Bi2InSbTe6 (Pm), nanosheet, thickness of 2 layers; r²SCAN+D3(BJ); average nearest-neighbor distance 3.001 Å; thickness between the outermost atoms 17.81 Å; average spacing between adjacent layers 10.38 Å
9R-zinc sulphide (R3m); SevenNet-l3i5 (machine-learned potential); cell volume per atom 20.3 A^3/atom [experiment: ZnS (4-layer polytype, P63mc): volume = 19.81 Å³/atom (diffraction)]
Sr3As2O8 (R-3m), Ge-for-As substitution, substitution level 1/4; DFT (PBE); total spin magnetic moment of the cell 1 μB; largest on-site spin moment 0.176 μB
Zn2PI (R3m), (11-20) facet, 4.0 Å thick film; HSE06@PBE; computed smallest direct gap 3.699 eV
Ga2AlPAs2 (P3m1); PBE+D3(BJ) (remark: doubtful: it includes the strain energy of another functional's geometry); ΔH_f -0.38 eV per atom
ordered InSb0.25P0.75 (P-43m), neutral P-on-Sb antisite, 32-atom host supercell, chemical potentials taken from the elemental phases; DFT (r2SCAN); formation energy E_f -0.57 eV
ordered W0.75Mo0.25S2 (P-6m2), Cl-for-S substitution (site 2 of 4), substitution level 1/24; r²SCAN+D3(BJ); ΔE_sub 1.60 eV
CoAg2Al3 (P3m1), B substituting for Al (site 3 of 3), 1 in 12; SCAN; electronic density of states near the Fermi level (within about 0.4 eV) 0.384 states/eV per atom; spin polarization P close to the Fermi level -20.07 %; total spin magnetic moment of the cell 3.301 μB; largest on-site spin moment 0.941 μB
In2Al5 (C2/m), (100) surface, 4.5 Å film; PET-OMat-S (machine-learned potential); E_surf 0.78 J m⁻²
Hf4C3N (Pm-3m); WC (remark: doubtful: it includes the strain energy of another functional's geometry); excess enthalpy over a mechanical mixture of Fm-3m HfN and Fm-3m HfC -55.44 meV atom⁻¹
Ga2Al2AsSb3 (R3m); DFT (LDA) (remark: doubtful); electronic density of states near the Fermi level (within about 0.4 eV) 0.039 states/eV per atom
h-gallium telluride; PBE+D3(BJ); unit-cell edge length a 4.075 Å; lattice parameter c 16.65 Å; density ρ 5.475 g/cm3; average nearest-neighbor distance 2.560 Å; average spacing between adjacent layers 8.323 Å [experiment: a = 4.06, c = 16.96 Å (GaS type); GaTe (monoclinic, C2/m): density = 5.44 g/cm³]
Y2Bi2Se3Te3 (P1); hybrid DFT (HSE06); computed largest eigenvalue gap in the neighborhood of the Fermi level 1.315 eV; computed E_LUMO − E_HOMO 1.315 eV
AlSb (aluminum antimonide) (F-43m), (1 1 0) facet, 4.4 Å thick film; SCAN; ionization potential (IP) 5.36 eV [experiment: ionisation energy = 5.22 eV ((110) face)]
Au2CuSn3 (P-3m1); PET-MAD-S 1.6 (machine-learned potential) (remark: without LO-TO splitting); ω_max(Γ) 206 1/cm
AlB2-type manganese diboride (P6/mmm), Cl-for-B substitution, substitution level 1/16; PET-OMat-S (machine-learned potential); ΔE_sub 5.02 eV
ordered Mg0.5Cd0.5Te (R3m), (11-20) facet, 9.3 Å thick film; DFT (LDA); electron affinity (EA) 4.08 eV
t-zirconium dioxide; DFT (PBE); cell volume per atom 11.6 A^3/atom [experiment: volume = 11.13 Å³/atom (diffraction)]
InAl3O6 (R3), N substituting for O (3-fold site), 4.17% N; PBE+D3; total spin magnetic moment of the cell 1 μB; largest on-site spin moment 0.268 μB
BiSb3Se2Te4 (Cm), nanosheet, thickness of 2 layers; PBE0@PBE; computed smallest direct gap 1.143 eV
Si7P (Amm2), middle pair; DFT (PBE); computed largest eigenvalue gap in the neighborhood of the Fermi level 0.239 eV; computed E_LUMO − E_HOMO 0.000 eV
hexagonal lanthanum chloride (P63/m), Br-for-Cl substitution, substitution level 1/18; hybrid DFT (HSE06); computed largest eigenvalue gap in the neighborhood of the Fermi level 5.491 eV; computed E_LUMO − E_HOMO 5.491 eV [experiment: undoped LaCl3 (P63/m): optical gap = 6.53 eV (10 K, luminescence excitation spectrum)]
MnFeAl2Sn2 (P-4m2); PET-OMat-S (machine-learned potential); second-order elastic constant C44 45.07 GPa
AlB2-type magnesium diboride, (11-20) facet, 7.7 Å thick film; DFT (r2SCAN) (remark: doubtful: it includes the strain energy of another functional's geometry); E_surf 2.59 J m⁻²